ordered In$_{0.5}$Al$_{0.5}$Sb in No. 160, lead-for-aluminum substitution ($\mathrm{Pb_{Al}}$), 1 out of 7
functional: PBE
remark: doubtful: it includes the strain energy of another functional's geometry
substitution energy E$_{sub}$: 0.89 eV

Li3In2CoO6 in C2/m
functional: r2SCAN
formation energy per atom: -1.84 eV atom⁻¹

Na$_{2}$ReI$_{3}$Br$_{3}$, nanosheet
functional: PBEsol
E$_{vac}$ − E$_{CBM}$: 5.13 eV

molybdenum (Mo), (110) surface plane, t$_{film}$ = 17.9 Å
functional: PBE+rVV10L
work function Φ: 4.68 eV
experiment: work function 4.95 eV ((110) face)

half-Heusler YNiBi in F-43m, neutral N interstitial, 24-atom cell, from the pure elements
functional: PBEsol
E$_{f}$: 1.37 eV

InAl$_{2}$AsSb$_{2}$(11-20) slab in No. 156, t$_{film}$ = 6.6 Å
functional: r2SCAN
E$_{vac}$ − E$_{CBM}$: 4.72 eV

ordered Hf$_{0.75}$Ti$_{0.25}$N in No. 221, zirconium-for-titanium substitution ($\mathrm{Zr_{Ti}}$), 1 out of 4
functional: SCAN
electronic DOS in a window of about ±0.4 eV centered on the Fermi energy: 0.326 states/eV per atom

Hf$_{2}$GeSiO$_{8}$ in No. 82, neutral silicon-on-hafnium antisite defect ($\mathrm{Si_{Hf}}$) (site 2 of 2), 24-site supercell, all Δμ = 0 relative to the elemental phases
functional: PET-OMat-S (machine-learned potential)
E$_{f}$: 6.79 eV